RbScO2 (P63/mmc): calculated and measured properties

Volume
- lab: 14.63 Å³/atom (diffraction)
- calculated, PET-OMat-S (machine-learned potential): 15.05 Å³/atom
- calculated, LDA: 13.8 Å³/atom
- calculated, AFQMC on the volume (with the RPA's size correction and r2SCAN's curve): 14.5 Å³/atom
- calculated, PBEsol: 14.4 Å³/atom
- calculated, MS0: 14.9 Å³/atom
- calculated, r2SCAN+rVV10: 14.45 Å³/atom
- calculated, PBE: 14.97 Å³/atom
- calculated, HSE06: 14.61 Å³/atom
- calculated, rev-vdW-DF2: 14.65 Å³/atom
- calculated, r2SCANh: 14.54 Å³/atom
- calculated, optB88-vdW: 16.66 Å³/atom
- calculated, r2SCAN: 14.62 Å³/atom
- calculated, CAM-B3LYP: 14.68 Å³/atom
- calculated, r2SCAN+D3(BJ)-ATM: 14.49 Å³/atom

Lattice constant c
- lab: 12.79 Å (β, X-ray diffraction)
- lab: 12.786 Å (diffraction)
- calculated, HSE06: 12.78 Å
- calculated, r2SCAN: 12.8 Å
- calculated, PBE: 12.87 Å

Lattice constant a
- lab: 3.25 Å (β, X-ray diffraction)
- lab: 3.251 Å (diffraction)
- calculated, PBE: 3.279 Å
- calculated, HSE06: 3.25 Å
- calculated, r2SCAN: 3.259 Å